Calculated properties

## InTe2 [P-3m1], -1% biaxial strain in the (10-10) plane
r²SCAN results
electronic DOS in a window of about ±0.2 eV centered on the Fermi energy: 0.550 states/eV per atom
average band velocity magnitude at E$_{F}$: 7.501 10⁵ m/s
elastic strain energy: 1.389 meV/atom
average in-plane stress (tensile positive): -0.725 GPa

## Sc$_{2}$ZrPd [P4/mmm, #123], +1% biaxial strain in the (001) plane
TASK results
remark: doubtful: the average over energy may be far from the value at the Fermi level itself, and can even change the other way
electronic DOS in a window of about ±0.2 eV centered on the Fermi energy: 0.990 states/eV per atom

## C16H11ISe [P1]
DFT-LDA results
effective mass of electrons: 2.66 m₀

## TiCu$_{2}$Zn [P4/mmm, #123]
GGA-PBEsol results
calculated VBM–CBM gap: 0.0 eV

## Pb₂NbIrO₆ [Fm3̄m]
GGA-PBEsol results
formation energy from the elements: -1.6 eV/atom

## ordered AgAsSe$_{0.5}$S$_{2.5}$ [Cm, #8], at 3 GPa
r²SCAN results
cell parameter a: 13.98 Å
cell parameter along the b axis: 3.611 Å
unit cell dimension c: 8.969 Å
density ρ: 4.727 g/cm^3
⟨d$_{NN}$⟩: 2.361 Å
mean As-site bond distance (CN = 6): 2.548 Å

## BaCo2Sn2 [I4/mmm]
GGA-PBEsol results
electronic DOS in a window of about ±0.2 eV centered on the Fermi energy: 0.679 states/eV per atom
spin polarization around the Fermi energy: 17.49 %
largest local spin magnetic moment μ$_{spin}$: 0.481 μ_B

## TiMoSeTe$_{3}$ [P$\bar{6}$m2, #187]
LAK results
electronic DOS in a window of about ±0.4 eV centered on the Fermi energy: 0.422 states/eV per atom

## C$_{9}$H$_{6}$FNO$_{3}$Se [P$\bar{1}$, #2]
r2SCAN+D3(BJ)-ATM results
ε$_{s}$: 4

## HgMoF$_{6}$ [P6$_{3}$/mmc, #194]
GGA-PBEsol results
formation energy from the elements: -2.2 eV/atom

## Ga$_{2}$STe$_{2}$ [Imm2, #44]
GGA-PBEsol results
mean atomic volume: 28 Å3/atom

## CaSc$_{2}$Te$_{4}$ [I422, #97], on the lattice of CaAl2Te4
MS-B86bl results
calculated direct band gap: 0.863 eV

## C2H4O2SSe [Pc], -2% uniaxial strain along [010]
r2SCAN+D3(BJ) results
elastic strain energy: 0.334 meV/atom
σ$_{uniaxial}$ (tensile > 0): -0.464 GPa

## ordered MgS$_{0.6}$Se$_{0.4}$ [Cm, #8]
rSCAN results
remark: doubtful: it includes the strain energy of another functional's geometry
formation energy from the elements: -1.6 eV/atom

## C15H7Cl2N4O2 [P21/c], at 2 GPa
r2SCAN+D3(BJ) results
remark: without LO-TO splitting
highest Γ-point phonon frequency: 3283 1/cm

## Nb4Pd4Si3Ge [Pm], -2.4% uniaxial strain along [010]
r²SCAN results
longest Pd bond length in the first coordination shell: 3.174 Å
average lateral strain: 1.018 %

## PtLi$_{8}$ [I4/mmm, #139]
GGA-PBEsol results
formation energy from the elements: -0.2 eV/atom

## Fe$_{3}$Co$_{4}$Pd [Pm, #6]
GGA-PBEsol results
net spin moment: 1.9 Bohr magnetons per atom

## Al$_{3}$S$_{4}$ [C2/m, #12]
HSE results
electronic DOS in a window of about ±0.2 eV centered on the Fermi energy: 0.130 states/eV per atom

## K$_{2}$S$_{3}$ [Cmc2$_{1}$, #36]
GW (G₀W₀@r2SCAN) results
calculated direct band gap: 3.287 eV

## C$_{2}$H$_{3}$AuClN [P2$_{1}$/m, #11], at 1.5 GPa
SevenNet-l3i5+D3(BJ) (machine-learned potential) results
remark: without LO-TO splitting
highest Γ-point phonon frequency: 3012 1/cm

## monoclinic As$_{2}$Te$_{3}$, +1% uniaxial strain along [001]
HSE06+D3(BJ) results
calculated direct band gap: 0.873 eV
expt.: unstrained As2Te3 (monoclinic, C2/m): band gap 1.0 eV (0 K)

## Pt2RhAl3 [P4/mmm]
BEEF-vdW results
lowest optical phonon frequency at Γ (imaginary shown as negative): 48.13 1/cm

## LaYScAlO6 [R3]
LDA (VWN) results
remark: doubtful
harmonic mean of the directional hole effective masses: 1.049 m₀

## FePt$_{3}$ [I4/mmm, #139]
HSE12s results
electronic DOS in a window of about ±0.2 eV centered on the Fermi energy: 0.528 states/eV per atom
spin polarization around the Fermi energy: -46.66 %
largest local spin magnetic moment μ$_{spin}$: 3.908 μ_B
expt.: FePt3 (Pm-3m): ordered moment 3.3 μB (for Fe)

## SnTe [I4/mmm]
r2SCAN+rVV10 results
mean atomic volume: 33 Å3/atom
expt.: SnTe (Fm-3m): volume 31.11 Å³/atom (diffraction)

## BaSnS$_{3}$ [Cmcm, #63]
r²SCAN results
harmonic mean of the directional hole effective masses: 0.591 m₀

## Ti6In2O [Fm-3m]
SevenNet-0 (machine-learned potential) results
aggregate compressional wave velocity V$_{P}$: 5.533 km/s
transverse sound velocity v$_{t}$ of the polycrystalline aggregate: 2.181 km/s
Θ$_{D}$ (elastic): 290.9 K

## YAgCuPb [F$\bar{4}$3m, #216]
DFT-LDA results
mean atomic volume: 19 Å3/atom

## Sr$_{3}$Cu$_{2}$Zn$_{2}$As$_{4}$ [P$\bar{3}$m1, #164], +2.4% biaxial strain in the (0001) plane
SevenNet-l3i5 (machine-learned potential) results
mean atomic volume: 24 Å3/atom

## Si$_{9}$C$_{7}$ [R3m, #160], at 1 GPa
r2SCAN+rVV10 results
cell parameter a: 2.816 Å
unit cell dimension c: 79.12 Å
density ρ: 3.088 g/cm^3
⟨d$_{NN}$⟩: 1.877 Å
shortest Si–neighbor distance in the first coordination shell: 1.769 Å
longest Si bond length in the first coordination shell: 3.009 Å

## TiRuO$_{3}$ [R$\bar{3}$m, #166]
r²SCAN results
net spin moment: 0.0 Bohr magnetons per atom